DFT results

anti-ReO3 Cu₃N by HSE06 hybrid DFT → bulk modulus K 117 GPa [observed: bulk modulus = 114 GPa (powder, synchrotron X-ray diffraction in a diamond anvil cell)]
InLa₄Sn₃Zn₄ [Pm, #6] by PET-OMat-S (machine-learned potential) → bulk modulus K 54 GPa
AgIr₆Ni [P4/mmm, #123] by PET-OMat-S (machine-learned potential) → bulk modulus K 265 GPa
RuTaW₂ [Fm3̄m, #225] by DFT (PBEsol) → bulk modulus K 292 GPa